Simulation summary

When ordered WSe0.5Te1.5 (P3m1) is calculated with r²SCAN+rVV10 (remark: doubtful: it includes the strain energy of another functional's geometry), the formation energy is -0.18 eV/atom. We ran r2SCAN on MnAu2 (I4/mmm) (on the lattice of BeAu2) and found that its magnetic moment is 1.37 μB/atom. Experiment gives unstrained MnAu2 (tetragonal, I4/mmm) a saturation moment per atom of 1.16 μB (in a saturating field, field-induced ferromagnetic state, extrapolated to infinite field and 0 K, magnetization). When spinel In2CdO4 (lattice parameters set to ZnIn2O4 values) is calculated with PBE, the Poisson's ratio (Hill average) is 0.414, the longitudinal speed of sound in a polycrystal is 5.705 km/s, the transverse speed of sound in a polycrystal is 2.184 km/s and the elastic Debye temperature is 311.7 K. We ran GFN1-xTB (tight binding) on ordered Ge0.2Si0.8C (R3m) (lattice parameters set to SnSi4C5 values) and found that its electron effective mass is 0.64 m_e. We ran LDA on GaBN2 (P-62m) (at 1 GPa) and found that its electron effective mass is 0.33 m_e. We ran PET-OMat-S (machine-learned potential) on MnSrP2 (P4/nmm) (remark: not the ground state) and found that its lowest optical phonon at the zone centre (negative if imaginary) is -366.8 cm⁻¹. When tetragonal TiBaO3 (biaxial ε∥ = +2.4%, (100) plane) is calculated with PBEsol, the volume is 13.1 Å³/atom. Measurements on unstrained TiBaO3 (P4mm) find a volume of 12.86 Å³/atom (diffraction). When InTeCl (P63mc) is calculated with PW91 (remark: doubtful: it includes the strain energy of another functional's geometry), the formation energy is -0.58 eV/atom. When ZnSnO2 (P21/m) is calculated with PBEsol0, the theoretical band gap is 2.35 eV. We ran PBE on ordered MgS0.25Se0.75 (R3m) and found that its lowest optical phonon at the zone centre (negative if imaginary) is 42.93 cm⁻¹. When AuLiB2Si2 (P-3m1) is calculated with PBE, the volume is 13.5 Å³/atom. We ran PBEsol on Ba4Nb2O9 (P63/m) (+2.4% biaxial strain in the (0001) plane) and found that its volume is 17.8 Å³/atom. When W2Mo2S3Se5 (P3m1) (at 8 GPa) is calculated with PBE+D3(BJ), the static dielectric constant is 15.4. When beta-quartz GeO2 is calculated with PBEsol, the lattice constant a is 5.409 Å, the lattice constant c is 5.941 Å, the density is 3.463 g/cm³ and the shortest distance from Ge to another atom is 1.754 Å. In experiments on GeO2 (phase not stated), the density is 4.228 g/cm³ (298 K). When Al8Fe4Lu (I4/mmm) (at 4 GPa) is calculated with TPSS, the density of states within about 0.4 eV of the Fermi level is 0.511 states/eV per atom, the spin polarisation near the Fermi level is -24.61 % and the largest spin moment on one atom is 1.355 μB. Measurements on Al8Fe4Lu (I4/mmm) at ambient pressure find an ordered moment of 1.3 μB (for Fe). When AuI (P42/ncm) (biaxial ε∥ = +4.5%, (001) plane) is calculated with PBE0, the theoretical smallest direct gap is 3.382 eV. When CrHfCN (P3m1) is calculated with PET-OMat-S (machine-learned potential), the elastic constant C44 is 163.1 GPa, the Poisson's ratio (Hill average) is 0.240, the longitudinal speed of sound in a polycrystal is 7.152 km/s, the transverse speed of sound in a polycrystal is 4.181 km/s and the elastic Debye temperature is 637.4 K. When ordered AlP0.5As0.5 (Cm) (biaxial ε∥ = +1.6%, (001) plane) is calculated with HSE06@PBE, the theoretical band gap is 2.12 eV. When a sheet of BiSb3Se2Te4 (+0.8% uniaxial strain in its plane, at right angles to a shortest lattice vector) is calculated with PBEsol, the energy relative to the unstrained cell is 0.271 meV/atom and the uniaxial stress, positive in tension is 0.484 N/m. When W3MoSe5Te3 (P3m1) (+1.5% shear strain between [11-20] and [0001]) is calculated with GLLB-SC, the electron effective mass is 0.47 m_e. We ran PBE on cubic perovskite NbKO3 (-2.4% [111] uniaxial strain) and found that its volume is 12.8 Å³/atom. Measurements on unstrained NbKO3 (P4mm) find a volume of 12.98 Å³/atom (diffraction). We ran PBE on ordered W0.5Mo0.5O3 (P4/n) (-2.25% [100] uniaxial strain) (remark: doubtful) and found that its hole mass (harmonic mean over directions) is 4.508 m_e. We ran LDA on AlBiSc2O6 (R3) and found that its density is 6.273 g/cm³, its mean distance to the nearest neighbour is 1.986 Å, its lattice constant a is 5.344 Å, its lattice constant c is 13.54 Å and its mean distance from the Bi site to its 6 nearest neighbours is 2.377 Å. When ReO3-type WO3 (-1.6% [001] uniaxial strain) is calculated with WC, the lowest optical phonon at the zone centre (negative if imaginary) is -270.8 cm⁻¹.